DFT results

Q: What does DFT (r2SCAN) give for BaSrCa₂P₂O (I4mm, #107) (+1% uniaxial strain along [001])?
A: The calculated minimum direct band gap is 1.157 eV.

Q: What does DFT (PBEsol) give for ZnSn₃ (I4/mmm, #139)?
A: The free-carrier plasma energy averaged over all directions is 10.07 eV, the unscreened plasma energy in the basal plane is 10.16 eV, the bare c-axis plasma frequency ω_p,c is 9.889 eV, the ρ × λ (directional average) is 6.876 10⁻¹⁶ Ω m², the basal-plane ρλ is 6.768 10⁻¹⁶ Ω m² and the c-axis resistivity–mean free path product is 7.103 10⁻¹⁶ Ω m².

Q: What does MACE-MPA-0 (machine-learned potential) give for Pb2ZnSSe2 (Imm2)?
A: The mean atomic volume is 25.3 Å3/atom.

Q: What does B3LYP+SOC give for RbAlPH (P6₃mc, #186)?
A: The calculated band-gap energy is 3.49 eV.

Task: estimate the DFT (r2SCAN) result for BaSrO₄ (Cmmm, #65) (-1% biaxial strain in the (100) plane) (remark: doubtful: two programs disagree under PBEsol).
Answer: ε(0) 19.0

Task: estimate the DFT (r2SCAN) result for CoPdAg2In (P3m1) (+1.6% biaxial strain in the (0001) plane) (remark: without LO-TO splitting).
Answer: highest phonon wavenumber at q = 0 (without LO–TO splitting) 199 cm⁻¹

Task: estimate the hybrid DFT (HSE06) result for rock-salt SrO (Fm-3m) (-0.8% uniaxial strain along [111]).
Answer: calculated minimum direct band gap 4.878 eV
Experiment gives unstrained SrO (NaCl type, Fm-3m) a smallest direct gap of 5.79 eV (single crystal, 2 K, direct gap at X point).

Task: estimate the DFT (LDA) result for boron nitride (Fmm2, #42) (remark: doubtful: it includes the strain energy of another functional's geometry).
Answer: total energy with respect to the P63/mmc structure 1.65 meV atom⁻¹

Q: What does DD-r2SCANH give for CdZn6O7 (R3m)?
A: The calculated minimum direct band gap is 2.124 eV.

Q: What does DFT (r2SCAN) give for VPd (Pmma, #51) (-0.75% uniaxial strain along [100])?
A: The mean atomic volume is 13.9 Å3/atom.

Task: estimate the DFT (LDA) result for BaAsF (Cmcm, #63) (+2% biaxial strain in the (001) plane) (remark: doubtful).
Answer: mean density of states in a window of roughly ±0.2 eV centred on E_F 0.173 states/eV per atom

Task: estimate the DFT (r2SCAN) result for Al₅NP₃As (Imm2, #44) (remark: without LO-TO splitting).
Answer: highest phonon wavenumber at q = 0 (without LO–TO splitting) 535 cm⁻¹

Task: estimate the HSE06+D3(BJ) result for HfSnSe3S (Cm) (remark: doubtful).
Answer: average electron effective mass 0.46 mₑ

Q: What does hybrid DFT (HSE06) give for CsBrF₂ (Pnnm, #58) (+1.5% biaxial strain in the (010) plane, other dimensions held)?
A: The calculated minimum direct band gap is 5.272 eV.

Q: What does DFT (PBEsol) give for Zn₅S₂Se₂Te (R3m, #160)?
A: The calculated band-gap energy is 0.27 eV.

Task: estimate the DFT (r2SCAN) result for SrH₄O₂BrCl (Cm, #8).
Answer: B_0 14 GPa

Q: What does hybrid DFT (HSE06) give for MgHgBeS₃ (Imm2, #44)?
A: The mean atomic volume is 20.5 Å3/atom.

Task: estimate the BEEF-vdW result for ScNbO4 (I41/a) (on the lattice of YNbO4).
Answer: calculated band-gap energy 3.25 eV
Measurements on unstrained ScNbO4 (monoclinic wolframite-type, P2/c) find a band gap of 4.8 eV (powder, UV-vis diffuse reflectance).

Task: estimate the HISS result for Mg2Sc6O (Fm-3m).
Answer: calculated band-gap energy 0.00 eV

Task: estimate the hybrid DFT (HSE06) result for CaPtAl (P4/nmm, #129).
Answer: calculated band-gap energy 0.00 eV

Q: What does DFT (PBEsol) give for TiNbMoCu (F-43m) (remark: without LO-TO splitting)?
A: The highest phonon wavenumber at q = 0 (without LO–TO splitting) is 237 cm⁻¹.

Q: What does HISS give for CaNbO₃ (I4/mcm, #140)?
A: The mean atomic volume is 12.2 Å3/atom.

Q: What does v2-sregTM give for PtVTe₃S (P3m1, #156)?
A: The magnetic moment per atom is 0.26 μ_B/atom.

Task: estimate the MN15-L result for Cu₃AsSe₃S (R3m, #160) (at 1 GPa).
Answer: mean density of states in a window of roughly ±0.2 eV centred on E_F 0.254 states/eV per atom

Task: estimate the r2SCAN+rVV10 result for Sr₂Ni₄Si₃Ge (Amm2, #38).
Answer: mean density of states in a window of roughly ±0.4 eV centred on E_F 0.579 states/eV per atom and formation energy referenced to the I4/mmm phases of SrNi₂Si₂ and SrNi₂Ge₂ -1.589 meV atom⁻¹

Task: estimate the DFT (r2SCAN) result for strontium gallium sulfide (I422, #97).
Answer: mean atomic volume 23.8 Å3/atom

Task: estimate the DFT (PBEsol) result for Zr₅Ru (Cmmm, #65).
Answer: mean atomic volume 20.4 Å3/atom

Q: What does DFT (LDA) give for BaHfV₂O₈ (P3̄m1, #164) (-1% biaxial strain in the (10-10) plane)?
A: The calculated minimum direct band gap is 3.045 eV.

Task: estimate the rVV10 result for Sb3AsO4F4 (P1).
Answer: m_h* (harmonic average over directions) 1.886 mₑ, arithmetic mean of the Voigt and Reuss shear moduli 10.81 GPa, E_Hill 26.65 GPa, largest normal-mode wavenumber at the simulation cell's Brillouin-zone center 679.1 cm⁻¹, formation energy referenced to the P21 phases of AsOF and SbOF 4.151 meV atom⁻¹ and isotropic Poisson ratio (VRH) 0.232

Task: estimate the r2SCAN+SOC result for PtTe (Cmcm, #63).
Answer: mean atomic volume 22.3 Å3/atom
Experiment gives PtTe (P63/mmc) a volume of 19.93 Å³/atom (diffraction).

Q: What does HSE06+D3(BJ) give for InSbSe₃ (Cmc2₁, #36) (+3% uniaxial strain along [100], other dimensions held)?
A: The calculated band-gap energy is 0.56 eV.
In experiments on unstrained InSbSe3 (α, orthorhombic), the band gap is 1.1 eV.

Task: estimate the hybrid DFT (HSE06) result for Al4AsBi3 (Pmm2).
Answer: mean atomic volume 29.5 Å3/atom